Calculated properties

With GAM, we obtain for Pt2CuAl (space group Cmmm) a ΔH_f of -0.6 eV per atom.

Calculations on MgSr5Se5S (space group Cm) with PBEsol yield a harmonic mean of the directional hole effective masses of 0.411 m_0, a shear modulus (VRH average) of 29.51 GPa, a Hill-averaged Young's modulus of 73.49 GPa, a highest Gamma-point phonon wavenumber of the calculated cell of 213.3 cm⁻¹, a Sr5MgS6–Sr5MgSe6 mixing energy (C2/m endmembers as reference) of 4.599 meV atom⁻¹ and a ν_H of 0.245.

With r2SCAN, we obtain for GaIn3P3As (space group Pm) (-1.5% biaxial strain in the (001) plane) a min. optical phonon freq. at Γ (imag. as negative) of 56.53 cm⁻¹.

With HSE06, we obtain for CdZnSSe (space group Cm) (+1% biaxial strain in the (001) plane, other dimensions held) a calculated lowest direct bandgap of 2.088 eV. Experimentally, Cd0.5Zn0.5S0.5Se0.5 (wurtzite, P63mc) has a band gap of 2.43 eV (film, 300 K, optical transmission).

Calculations on Hg4ZnS5 (space group I-4m2) with SevenNet-0 (machine-learned potential) yield an incompressibility of 51 GPa.

With r²SCAN+D3(BJ), we obtain for Sn2S3Se (space group P-1) (+1.6% biaxial strain in the (100) plane) a calculated band gap of 1.0 eV.

With PBEsol, we obtain for TcBaN3 (space group Cmcm) a shear modulus (VRH average) of 36.12 GPa, a Hill-averaged Young's modulus of 95.52 GPa, a ν_H of 0.322, a speed of sound (longitudinal, polycrystalline) of 4.859 km s⁻¹, a v_t (polycrystal) of 2.488 km s⁻¹ and a Debye characteristic temperature from elastic data of 330.8 K.

With WC, we obtain for AuLiH2 (space group R-3m) a ΔH_f of -0.3 eV per atom.

Calculations on TiTaGe (space group P-62m) with r2SCAN yield a ΔH_f of -0.5 eV per atom.

With PBEsol, we obtain for Au5V (space group P4/mmm) (remark: not the ground state; doubtful) a C33 of 207.1 GPa, a C44 of 43.78 GPa, a ν_H of 0.410, a speed of sound (longitudinal, polycrystalline) of 3.589 km s⁻¹, a v_t (polycrystal) of 1.404 km s⁻¹ and a Debye characteristic temperature from elastic data of 186.8 K.

With LDA, we obtain for PtSr2O4 (space group Cmmm) a calculated band gap of 0.8 eV.

Calculations on Mg2Hf3 (space group R-3m) with TM yield a ΔH_f of 0.2 eV per atom.

With HSE06, we obtain for TaTlK2Se4 (space group I-42m) (-3.6% biaxial strain in the (001) plane, other dimensions held) a calculated lowest direct bandgap of 2.838 eV.

Calculations on Na2AgScCl6 (space group R-3) with r2SCAN yield a static dielectric constant ε_0 of 8.

With PBEsol, we obtain for InCuHf2 (space group P4/mmm) a calculated band gap of 0.0 eV.

With HSE06, we obtain for TlRb2CsCl4 (space group I4/mmm) (remark: doubtful: it includes the strain energy of another functional's geometry) a Rb3TlCl4–Cs3TlCl4 mixing energy (I4/mmm endmembers as reference) of 4.298 meV atom⁻¹.

With vdW-DF-C09, we obtain for SnCo2Ge2 (space group P-3m1) a calculated band gap of 0.0 eV.

With PET-OMat-S (machine-learned potential), we obtain for double perovskite NbAlSr2O6 (+1.6% uniaxial strain along [110]) an E_strained − E_unstrained of 2.452 meV atom⁻¹ and an axial stress under uniaxial loading (tensile positive) of 3.973 GPa.

With HSE12s, we obtain for SnV3N (space group Pm-3m) an incompressibility of 226 GPa.

With CAM-B3LYP, we obtain for Cd5MgS3Se3 (space group P3m1) a calculated band gap of 4.5 eV.

Calculations on Sr5TeSe4 (space group I4/mmm) (at 1 GPa) with PBEsol (remark: without LO-TO splitting) yield a highest optical phonon frequency at Γ of 181 cm⁻¹.

With PBEsol, we obtain for InCdYO4 (space group R3m) a cell volume per atom of 15 Å³/atom.

With HSE06, we obtain for TiTe2 (space group Fd-3m) a min. optical phonon freq. at Γ (imag. as negative) of 71.25 cm⁻¹.

With r2SCAN, we obtain for YKSe2 (space group C2/m) a ⟨ε_∞⟩ of 4.864 and a long-wavelength refractive index n_∞ averaged over polarisation directions of 2.205.